DFT results

According to Stillinger-Weber (force field), CdZnSSe (P3m1) (remark: without LO-TO splitting) has a top optical phonon of 442 cm-1.
At the GGA-PBEsol level, HfTi3Si4 (Pm) (+1% (001) biaxial strain, out-of-plane dimension fixed) shows a density of states within about 0.2 eV of the Fermi level of 0.296 states/eV per atom, an energy relative to the unstrained cell of 3.242 meV/atom and a mean in-plane stress, positive in tension of 3.645 GPa.
According to HSE06@PBE, LuF3 (lutetium fluoride) (P-3m1) has a calculated smallest direct gap of 10.14 eV.
According to GGA-PBE, NiAgAl3 (P3m1) (+3.6% biaxial strain in the (0001) plane, other dimensions held) has a mean distance to the nearest neighbour of 2.494 Å, a shortest distance from Al to its first shell of neighbours of 2.373 Å and a longest distance from Al to its first shell of neighbours of 3.023 Å.
At the PET-OMAD-S+D3(BJ) (machine-learned potential) level, CuGaSSe (Pmm2) (+1% biaxial strain in the (001) plane) shows a volume of 19.3 Å³/atom.
At the GGA-PBEsol level, RuCoSi2Sb2 (R3m) (-0.5% biaxial strain in the (0001) plane) shows a density of states within about 0.2 eV of the Fermi level of 0.316 states/eV per atom, an energy relative to the unstrained cell of 0.223 meV/atom and a mean in-plane stress, positive in tension of -0.403 GPa.
According to GGA-PBEsol, CoAuSn8 (C222) (-1% strain applied along the [100] axis) has a volume of 23.1 Å³/atom.
According to MACE-MPA-0 (machine-learned potential), FeCo2MnNi4 (P-4m2) has a shear modulus (Hill average) of 97.70 GPa, a Young's modulus (Hill average) of 249.3 GPa, an elastic constant C11 of 273.7 GPa, an elastic constant C12 of 129.3 GPa, an elastic constant C13 of 150.3 GPa and an elastic constant C33 of 260.1 GPa.
According to r²SCAN, TaHfSi2 (R-3m) (remark: doubtful: it includes the strain energy of another functional's geometry) has an energy of formation of -0.33 eV/atom.
According to GGA-PBE, Tl2CdSnTe4 (I-42m) (under uniaxial strain of +1.5% in the [110] direction, other dimensions fixed) has a calculated smallest direct gap of 0.631 eV.
According to PET-OMAD-S (machine-learned potential), SnSi2 (P3m1) has a volume of 24.5 Å³/atom.
According to GGA-PBE, KLaTi2O6 (Pmm2) has a mean electron mass of 0.59 m_e.
At the GGA-PBE level, SnSiO4 (Pnc2) (+1.12% shear strain between [001] and [010]) shows an energy relative to the unstrained cell of 0.118 meV/atom and a shear stress of 0.311 GPa.
According to GGA-PBEsol, CaCdZnO3 (P3m1) (-4.5% biaxial strain parallel to (0001)) has a lattice constant a of 3.355 Å, a lattice constant c of 17.64 Å, a density of 5.135 g/cm³, a mean distance to the nearest neighbour of 2.057 Å, a shortest distance from Ca to its first shell of neighbours of 2.135 Å and a longest distance from Ca to its first shell of neighbours of 2.237 Å.
At the PBE+D3(BJ) level, InGa2SbAs2 (P3m1) shows a volume of 26.8 Å³/atom.
At the GGA-PBE level, SmMo2Fe10 (Immm) shows a volume of 13.4 Å³/atom.
At the GGA-PBEsol level, RbTlPtI6 (F-43m) shows an energy of formation of -0.77 eV/atom.
At the PET-MAD-S 1.6 (machine-learned potential) level, WTi2V2C5 (R3m) (remark: without LO-TO splitting) shows a top optical phonon of 709 cm-1.
According to GGA-PBEsol, a nanosheet of AlBCO has a lattice constant a of 2.823 Å, a mean distance to the nearest neighbour of 1.707 Å and a height between the outermost atoms of 2.794 Å.
According to PET-OMat-S (machine-learned potential), cubic potassium bismuthide (Fm-3m) has a shear modulus (Hill average) of 5.79 GPa, a Young's modulus (Hill average) of 14.92 GPa, an elastic constant C11 of 14.51 GPa, an elastic constant C12 of 10.32 GPa, an elastic constant C44 of 11.10 GPa and a Poisson's ratio (Hill average) of 0.288.
According to RPBE+D3, KNaH2 (P4/mmm) has a volume of 20.0 Å³/atom.
According to PBE+D3(BJ), SrIn2Ag (P4/mmm) has a density of states within about 0.2 eV of the Fermi level of 0.360 states/eV per atom and a mean Fermi velocity of 6.996 10⁵ m/s.
According to r²SCAN, NbWMo2S8 (Pmm2) has a density of states within about 0.4 eV of the Fermi level of 0.212 states/eV per atom.
According to MACE-MPA-0 (machine-learned potential), TiMo3N4 (P-3m1) has a volume of 9.9 Å³/atom.
At the r²SCAN+D3(BJ) level, BeIBr (Ima2) (-1.2% biaxial strain parallel to (001)) shows a lattice constant a of 5.689 Å, a lattice constant b of 5.878 Å, a lattice constant c of 10.99 Å, a density of 3.900 g/cm³, a mean distance to the nearest neighbour of 2.263 Å and a shortest distance from I to its first shell of neighbours of 2.412 Å.
At the GW (G₀W₀@PBE) level, wurtzite gallium nitride (-1% strain applied along the [0001] axis) shows a calculated smallest direct gap of 3.166 eV. When unstrained GaN (P63mc) is measured, the band gap is 3.39 eV (bulk).
According to PBE+D3, Sb2Se2Te (R3m) has a volume of 28.8 Å³/atom. Experiment gives it a volume of 28.79 Å³/atom (diffraction).
According to PBE0@PBE, CdZnSn2O6 (R3) (-0.5% biaxial strain in the (0001) plane) has a calculated band gap of 3.43 eV.
At the rev-vdW-DF2 level, Ti2PtPdSi4 (Pm) (+2% strain applied along the [010] axis) shows a density of states within about 0.2 eV of the Fermi level of 0.421 states/eV per atom.
At the EAM (force field) level, Ag2CoAl (P4/mmm) shows a volume of 15.5 Å³/atom.
According to GFN1-xTB (tight binding), B4N3P (P-6m2) (remark: doubtful: it relaxed to a cell whose proportions differ from the given one's by over 8%; without LO-TO splitting) has a top optical phonon of 1803 cm-1.
At the GGA-PBE level, Ga2In2AsSb3 (Pm) shows a calculated band gap of 0.00 eV.